Compound	Symmetry	System	Theory	Remark	Result	experiment
TiNbC2	P4/mmm, No. 123	(110) surface plane, 11.0 Å film	r2SCAN meta-GGA	-	work function 3.72 eV	-
Cr2SbTe	P-6m2	(11-20) surface, 4.0 Å film	HSEsol	-	magnetization M 1.75 Bohr magnetons per atom	-
TaSiC2	P6_3mc, No. 186	silicon-site indium, 1 in 8	GGA-PBE	-	lattice constant a 3.260 Å; lattice parameter c 11.11 Å; ⟨d⟩ from the doped site to its 4 NNs 2.195 Å; atomic volume change ΔΩ/Ω_0 2.806 %	-
YLuNi2Sb2	P-4m2	-	r2SCAN meta-GGA	-	electron band mass 0.72 mₑ	-
InGaNAs	P3m1	(11-20) surface, 3.7 Å film	GGA-PBE	-	specific surface energy -0.13 J/m2	-
LiAlF4	P-43m, No. 215	(110) surface plane, 5.9 Å film	vdW-DF-cx	-	VBM depth below vacuum 9.76 eV	-
zinc-blende AlAs	-	-	GGA-PBEsol	-	mean atomic volume 22.9 Å^3/atom	volume = 22.67 Å³/atom (diffraction)
3R-MoSe2	-	2D sheet, 2 layers	PBE+D3(BJ)	doubtful	CBM depth below vacuum 3.97 eV	-
MnCoF4	Cmmm, No. 65	(100) surface plane, 10.1 Å film	PET-OMat-S (machine-learned potential)	not the ground state	specific surface energy 0.55 J/m2	-
Y2Sc2InN5	I4/mmm, No. 139	(110) surface plane, 7.1 Å film	GGA-PBE	-	CBM depth below vacuum 2.55 eV	-
GeSi2	C2/m, No. 12	(001) surface plane, 19.2 Å film, hydrogen-capped	GGA-PBE	-	surface energy γ relative to the bulk crystal and gas-phase H2 0.196 J/m2	-
TiS2	P-3m1, No. 164	-	MACE-MPA-0 (machine-learned potential)	doubtful: it includes the strain energy of another functional's geometry	formation enthalpy -1.24 eV per atom	formation enthalpy = -407 kJ/mol (powder, thermochemical tables of Kubaschewski et al.)
ordered Sc0.125Ga0.5Al0.375N	Pm, No. 6	neutral gallium vacancy (site 1 of 4), 32-atom cell, from the pure elements	DFT-LDA	doubtful: it includes the strain energy of another functional's geometry	ΔE_f 7.22 eV	-
TiTaC2	R-3m, No. 166	(11-20) surface plane, 9.3 Å film	GGA-PBEsol	-	specific surface energy 3.91 J/m2	-
Cd3SeTe2	Imm2, No. 44	(100) surface plane, 9.0 Å film	GGA-PBEsol	-	CBM depth below vacuum 4.00 eV	-
HfSnPtSe6	P3m1, No. 156	neutral hafnium vacancy, 36-atom cell	PBE+D3(BJ)	doubtful	total magnetic moment per cell 0.138 μB; largest on-site spin moment 0.019 μB	-
ordered WS1.5Se0.5	Cm, No. 8	-	r²SCAN+rVV10	-	calculated maximum bandgap in the neighbourhood of the Fermi energy 1.106 eV; calculated HOMO-LUMO gap 1.106 eV	-
GeBi2Te4	R3m	sheet, 1 layer	HSE06 hybrid DFT	-	calculated E_g 0.64 eV	bulk GeBi2Te4 (R-3m): band gap = 0.2 eV (0 K)
SrMgSeTe	R3m, No. 160	(11-20) surface plane, 8.7 Å film	vdW-DF-cx	-	CBM depth below vacuum 2.92 eV	-
rock-salt KF	-	(001) surface plane, 16.0 Å film	GGA-PBE	doubtful: it includes the strain energy of another functional's geometry	specific surface energy 0.15 J/m2	-
ordered Sn0.5Ge0.5S0.5Te0.5	R3m, No. 160	-	GGA-PBEsol	-	calculated E_g 0.18 eV	-
TiBi2AlO6	R-3, No. 148	(11-20) surface plane, 5.5 Å film	GGA-PBEsol	-	VBM depth below vacuum 3.59 eV	-
Hf5ZrN6	P-62m, No. 189	(10-10) surface plane, 14.2 Å film	r2SCAN meta-GGA	-	D(E) averaged from about 0.2 eV below to about 0.2 eV above E_F 0.427 states/eV per atom	-
ordered Mg0.75Zn0.25O	Pm-3m, No. 221	-	GGA-PBEsol	-	calculated maximum bandgap in the neighbourhood of the Fermi energy 2.240 eV; calculated HOMO-LUMO gap 2.240 eV	-
ordered HfGe0.5Si0.5O4	Pm, No. 6	-	GGA-PBEsol	-	mean atomic volume 10.5 Å^3/atom	-
ordered Ge1.25Si0.75C	Pm, No. 6	-	GFN1-xTB (tight binding)	-	D(E) averaged from about 0.4 eV below to about 0.4 eV above E_F 0.065 states/eV per atom	-
PtCuAl4	I422	Fe substituting for Al, 1 in 16	RPBE	-	D(E) averaged from about 0.4 eV below to about 0.4 eV above E_F 0.428 states/eV per atom; electron spin polarization in an energy window around E_F -11.85 %; total magnetic moment per cell 2.729 μB; largest on-site spin moment 2.712 μB	-
Sb2Te3	R-3m, No. 166	2D sheet, 1 layer	r²SCAN+rVV10	-	VBM depth below vacuum 5.03 eV	-
wurtzite GaP	P6_3mc, No. 186	phosphorus-site sulfur, 1 in 18	GGA-PBEsol	-	lattice constant a 3.847 Å; lattice parameter c 6.281 Å; ⟨d⟩ from the doped site to its 4 NNs 2.434 Å; atomic volume change ΔΩ/Ω_0 0.251 %	-
CoCuAl3	P3m1	-	EAM (force field)	-	incompressibility 90 GPa	-
ordered LiTa0.5Nb0.5O3	R-3, No. 148	(11-20) surface plane, 5.2 Å film	GGA-PBE	-	calculated minimum direct energy gap 3.368 eV	-
zinc-blende GaSb	-	-	GGA-PBE	-	lattice constant a 6.216 Å; volumetric mass density 5.297 g/cm^3; avg. NN distance r_NN 2.691 Å; minimum atomic pair distance r_min 2.691 Å	a = 6.096 Å (300 K), density = 5.61 g/cm³ (cubic)